Calculated properties

Within LDA, ScBAs2 (P3m1, no. 156) is found to have an enthalpy of formation of -0.1 eV/atom.
Within LDA, ordered Ge1.5Si0.5C (P3m1, no. 156) (under 2 GPa pressure) is found to have a theoretical energy band gap of 0.0 eV.
ordered CdSe0.25Te0.75 (P3m1, no. 156) ((0001) plane strained biaxially by +2%, remaining dimensions unchanged) was studied in HSE06@PBE, where its theoretical minimum direct energy gap equals 0.978 eV.
CuPt-ordered GaAlAs2 (R3m) (-1.5% uniaxial strain along [1-100]) was studied in GFN1-xTB (tight binding) (remark: without LO-TO splitting), where its top zone-centre optical mode equals 329 cm⁻¹.
Within PBE, L12 PtFe3 (Pm-3m, no. 221) is found to have a net magnetic moment μ of 2.0 μ_B/atom. Experimentally, Fe0.75Pt0.25 (alloy, Fm-3m) has a saturation moment per atom of 2.27 μB (experiment).
SnGaCuAg5 (Pmm2, no. 25) (under uniaxial strain of +1.5% in the [100] direction) was studied in CHGNet 0.3.0 (machine-learned potential), where its strain energy equals 0.310 meV atom⁻¹ and its uniaxial normal stress (compression negative) equals 0.380 GPa.
NaGeI3 (Pm-3m, no. 221) was studied in LDA, where its enthalpy of formation equals -0.9 eV/atom.
SnCO4 (I-4, no. 82) was studied in revPBE, where its bulk modulus equals 43 GPa.
Cd4Ca4As3PCl4 (P-6m2) (+1% biaxial strain in the (0001) plane) was studied in PBE, where its atomic volume equals 29 A^3/atom.
TaYO4 (P2/c, no. 13) was studied in LDA, where its density equals 7.865 g/cm3, its mean nearest-neighbour distance equals 1.962 angstrom, its cell length a equals 5.062 angstrom, its b equals 5.350 angstrom, its c lattice constant equals 5.240 angstrom and its angle β between the conventional lattice vectors a and c equals 96.59 deg. Measurements on it find a = 5.108 Å (powder XRD, on the paper's own axes). Measurements on TaYO4 (M' monoclinic, P2/c) find a density of 7.55 g/cm³ (lightly doped phosphor).
Within SCAN, Cr2WTaP4 (Amm2, no. 38) is found to have a density of states N(E) averaged over approximately EF ± 0.2 eV of 0.378 states/eV per atom.
SnNiCu2 (F-43m, no. 216) was studied in PBEsol, where its cell length a equals 5.970 angstrom, its density equals 9.507 g/cm3 and its mean nearest-neighbour distance equals 2.585 angstrom.
SrC2N2S2 (C2/c, no. 15) ((001) plane strained biaxially by -3%, remaining dimensions unchanged) was studied in r²SCAN (remark: doubtful), where its electron effective mass m* equals 1.40 m₀.
Within HSE06@PBE, hexagonal InGaO3 (P63/mmc) (-2% biaxial strain in the (0001) plane) is found to have a theoretical minimum direct energy gap of 3.569 eV. When unstrained InGaO3 (β-Ga2O3 type, C2/m) is measured, the band gap is 3.3 eV (approximate).
Within optB88-vdW, rhombohedral graphite (C) (R-3m) (started as R-3m (form 2)) is found to have a relative total energy (P63/mmc phase taken as zero) of -1.65 meV atom⁻¹.
InSb ((111) plane strained biaxially by +1%) was studied in PBE+D4 (remark: without LO-TO splitting), where its top zone-centre optical mode equals 175 cm⁻¹. Measurements on unstrained InSb (F-43m) find a highest zone-centre phonon of 184.8 cm⁻¹.